Measurements on unstrained PbSnS2 (Pnma) find an optical gap of 1.05 eV. With DFT (PBEsol), we obtain for lead tin sulfide (PbSnS2) (Pmmn) (on the lattice of PbSnSe2) a computed bandgap energy of 0.37 eV.

Experimentally, NaSbTe2 (alloy, Fm-3m) has a band gap of 0.47 eV. With B3LYP, we obtain for NaSbTe2 (P4mm) (remark: doubtful) a computed bandgap energy of 0.74 eV.

Calculations on marcasite-type nickel diantimonide with r2SCAN meta-GGA yield a computed bandgap energy of 0.00 eV.

When SnO2 (Pbcn) is measured, the band gap is 3.74 eV (film, optical transmission). With HSE06 hybrid DFT, we obtain for α-PbO2-type tin(IV) oxide (Pbcn) (+2.4% biaxial strain in the (001) plane, other dimensions held) a computed bandgap energy of 2.62 eV.

With DFT-LDA, we obtain for the Ta-Nb-Pt compound TaNbPt3 (Cmcm) a computed bandgap energy of 0.00 eV.

Calculations on Zn3PI3 (Pm) with HSE03 yield a computed bandgap energy of 2.83 eV.

Experimentally, MoSe2 (R3m) has an optical gap of 1.54 eV (nanostructure, 1 layer, photoluminescence). Calculations on 3R-molybdenum(IV) selenide (-2% uniaxial strain along [11-20]) with HSE06+D3 yield a computed bandgap energy of 1.49 eV.

Calculations on titanium iridium phosphide (TiIr5P) (P4/mmm) with HISS yield a computed bandgap energy of 0.00 eV.

Calculations on the W-Ru-Al compound WRuAl (I4mm) with TM yield a computed bandgap energy of 0.00 eV.

With DD-r2SCANH, we obtain for Ca3SbBrCl2 (P4/mmm) a computed bandgap energy of 3.39 eV.

With DFT (PBEsol), we obtain for Al2GeSe (I-42d) (on the lattice of Al2GeS) a computed bandgap energy of 0.96 eV.

Calculations on the Ir-Ni-Ag compound Ir10NiAg (I4/mmm) with r2SCAN+rVV10 yield a computed bandgap energy of 0.00 eV.

With r2SCAN meta-GGA, we obtain for KAgSiF6 (P312) a computed bandgap energy of 3.81 eV.

Calculations on GeBi2S2Te2 (R3m) with LDA (VWN) yield a computed bandgap energy of 0.00 eV.

Calculations on Ca2CO4 (Pnma) with GW (G0W0 from r2SCAN) yield a computed bandgap energy of 6.14 eV.

Calculations on the Zr-Au-Al compound Zr2AuAl3 (R-3m) with AM05 yield a computed bandgap energy of 0.00 eV.

With r2SCAN meta-GGA, we obtain for InGa4PBi4 (R3m) (on the lattice of InGa4PSb4) a computed bandgap energy of 0.00 eV.

With HISS, we obtain for InZrTe (P4/nmm) a computed bandgap energy of 0.00 eV.

With TASK, we obtain for FrAgCu2TeSe (C2/m) (2 + 2 superlattice) a computed bandgap energy of 2.08 eV.

Calculations on hafnium tantalum nickel silicide (HfTaNi4Si4) (Cmmm) with HSE06 hybrid DFT yield a computed bandgap energy of 0.00 eV.

Calculations on the V-Ru compound VRu3 (Pm-3m) with HSE06 hybrid DFT yield a computed bandgap energy of 0.00 eV.

With r2SCAN meta-GGA, we obtain for ScHfSnN (P63mc) a computed bandgap energy of 0.00 eV.

With HSE06 hybrid DFT, we obtain for the Sc-Cu-Cd compound ScCu4Cd (F-43m) (+2.4% biaxial strain in the (110) plane, other dimensions held) a computed bandgap energy of 0.00 eV.

Calculations on GaAl2As2Sb (Imm2) with LDA (VWN) yield a computed bandgap energy of 0.92 eV.

Calculations on tetragonal lead titanium oxide (P4mm) with GW (G0W0 from HSE06) yield a computed bandgap energy of 4.13 eV.

With DFT (PBEsol), we obtain for Ca3Cu2Zn2P4 (P-3m1) a computed bandgap energy of 0.00 eV.

Calculations on magnesium cadmium zinc sulfide (MgCd2ZnS4) (Pm) with HSE06 hybrid DFT yield a computed bandgap energy of 2.83 eV.

With r2SCAN meta-GGA, we obtain for YAlO3 (yttrium monoaluminate) (R-3c) a computed bandgap energy of 5.67 eV.

Calculations on the Mg-Sc-Au-Zn compound Mg2Sc2Au3Zn (P-4m2) with r2SCAN meta-GGA yield a computed bandgap energy of 0.00 eV.

Calculations on Ga2In2AsSb3 (Cm) (at 3 GPa) with HSE06 hybrid DFT yield a computed bandgap energy of 0.72 eV.

With M06-SX, we obtain for Se2F (C2/m) a computed bandgap energy of 0.00 eV.

Calculations on the Au-Pd-In compound Au2PdIn (I4/mmm) with DFT-LDA yield a computed bandgap energy of 0.00 eV.